MgZn5Se2Te4 (P3m1) was studied in hybrid DFT (HSE06), where its calculated energy band gap equals 1.73 eV. Within WC, Ta₂WB₆ (R-3m) is found to have an E_form of -0.49 eV per atom. Ba₃Lu₄O₉ (R3) was studied in DFT (r2SCAN), where its lattice constant a equals 5.999 Å, its unit-cell edge length c equals 24.87 Å, its density equals 8.072 g/cm³, its average nearest-neighbour interatomic distance equals 2.270 Å, its shortest Ba nearest-neighbour distance equals 2.689 Å and its longest Ba–X distance (X = first-shell neighbor) equals 2.761 Å. Experiment gives it a = 6.03, c = 24.753 Å (diffraction). LaIrAs (I41md) was studied in hybrid DFT (HSE06), where its D(E) averaged from about 0.2 eV below to about 0.2 eV above E_F equals 0.410 states/eV per atom. Mg3In2 (P-3m1) was studied in hybrid DFT (HSE06) (remark: doubtful: it includes the strain energy of another functional's geometry), where its E_form equals 0.01 eV per atom. Within PET-MAD-S 1.6 (machine-learned potential), AuP2 (P21/c) is found to have a Hill shear modulus of 36.53 GPa, a Hill Young's modulus E_H of 95.46 GPa, an isotropic Poisson ratio (VRH) of 0.307, an isotropic aggregate V_P of 4.179 km s⁻¹, a polycrystalline shear wave velocity of 2.206 km s⁻¹ and a θ_D from the mean sound velocity of 274.7 K. cubic perovskite BaMoO₃ (Pm-3m) was studied in SG4, where its lowest zone-centre optic mode frequency (negative when imaginary) equals 137.8 cm^-1. Ca3Nb2O8 (C2/m) was studied in N12, where its average volume per atom equals 14.3 Å3/atom. CuScS₂ (I-42d) (+1.12% shear, axes [001] and [110]) was studied in DD-PBE0, where its calculated energy band gap equals 2.02 eV. Experiment gives unstrained CuScS2 (P3m1) a band gap of 2.05 eV (powder, diffuse reflection spectroscopy). Y₆In₃PN₂ (C2/m) was studied in DFT (PBEsol), where its D(E) averaged from about 0.4 eV below to about 0.4 eV above E_F equals 0.492 states/eV per atom, its Hill shear modulus equals 42.45 GPa, its Hill Young's modulus E_H equals 108.0 GPa, its isotropic Poisson ratio (VRH) equals 0.272, its isotropic aggregate V_P equals 4.798 km s⁻¹ and its polycrystalline shear wave velocity equals 2.687 km s⁻¹. Within DFT (r2SCAN), Ca₄Co (Pm-3m) is found to have an E_form of 0.24 eV per atom. MoMnFeAl (P4mm) ((100) biaxial strain, ε = +3.6%) was studied in HSEsol, where its calculated energy band gap equals 0.00 eV. Within hybrid DFT (HSE06), Ir2RhPt (I-4m2) is found to have a calculated energy band gap of 0.00 eV. ordered W₀.₁₂₅Mo₀.₈₇₅ (I4/mmm) was studied in hybrid DFT (HSE06) (remark: doubtful: the k-mesh, or the interpolation on it, may be too coarse), where its D(E) averaged from about 0.2 eV below to about 0.2 eV above E_F equals 0.386 states/eV per atom. ordered GeSe₀.₈Te₀.₂ (Immm) was studied in rev-vdW-DF2, where its E_form equals -0.26 eV per atom. ZrPtGa (P63/mmc) was studied in MACE-MPA-0 (machine-learned potential), where its E_form equals -0.95 eV per atom. Within DFT (r2SCAN), Ta₅Mo₃ (P4/mmm) is found to have a D(E) averaged from about 0.2 eV below to about 0.2 eV above E_F of 0.890 states/eV per atom. Within DFT (r2SCAN), Mg4ZnCdAs4 (Cm) is found to have a hole effective mass m_h* harmonically averaged over directions of 0.387 m₀. Within OFR2, hcp Au (-0.5% uniaxial deformation along [11-20]) is found to have a calculated energy band gap of 0.00 eV. In experiments on unstrained Au (phase not stated), the band gap is 0 eV (a metal, no gap). Within TASK, LaBi₂ (Pnma) is found to have a D(E) averaged from about 0.4 eV below to about 0.4 eV above E_F of 0.438 states/eV per atom. PbSi₃Ge₄ (R3m) ((0001) biaxial strain, ε = -2.25%) was studied in DFT (PBEsol), where its lowest zone-centre optic mode frequency (negative when imaginary) equals 26.42 cm^-1. LiSrP (P4/nmm) was studied in DFT (r2SCAN), where its electron effective mass m* equals 0.26 m₀. Within DFT (r2SCAN), Nb2ReZn (P4/mmm) is found to have a D(E) averaged from about 0.2 eV below to about 0.2 eV above E_F of 0.636 states/eV per atom and an average Fermi velocity of 3.899 10⁵ m/s. KSnSe2S (P-1) was studied in r2SCAN+D3(BJ), where its average volume per atom equals 29.5 Å3/atom. Within r2SCAN+D3(BJ), wurtzite-stannite ZnAg₂SiS₄ is found to have an E_form of -0.65 eV per atom. HfSiC₂ (P3m1) (-1% uniaxial deformation along [0001]) was studied in DFT (PBEsol), where its average volume per atom equals 13.0 Å3/atom. Within DFT (PBEsol), Ba6HfO8 (Fm-3m) (remark: without LO-TO splitting) is found to have a highest optical phonon frequency at Γ of 547 cm^-1. NiB (I4₁/amd) was studied in WC (remark: doubtful: it includes the strain energy of another functional's geometry), where its E_form equals -0.28 eV per atom. When NiB (orthorhombic, Cmcm) is measured, the formation enthalpy is -46.4 kJ/mol (298 K). MgZr3 (I4/mmm) was studied in DFT (PBEsol) (remark: doubtful), where its average Fermi velocity equals 2.672 10⁵ m/s. Within hybrid DFT (HSE06), MgLa₂Y (I-4m2) is found to have an E_form of 0.02 eV per atom. ordered In₀.₈Ga₀.₂Sb (Imm2) was studied in r2SCAN+D3(BJ) (remark: doubtful: the gap is so narrow that the bands may be crossed or inverted), where its calculated energy band gap equals 0.02 eV. Experimentally, In0.8Ga0.2Sb (alloy, F-43m) has a band gap of 0.23 eV (polycrystal, 300 K, electrical and optical). ordered W₀.₇₅Mo₀.₂₅ (P4/mmm) was studied in DFT (r2SCAN), where its c13 equals 194.8 GPa, its c33 equals 534.6 GPa, its c44 equals 139.4 GPa, its isotropic Poisson ratio (VRH) equals 0.290, its isotropic aggregate V_P equals 5.491 km s⁻¹ and its polycrystalline shear wave velocity equals 2.987 km s⁻¹.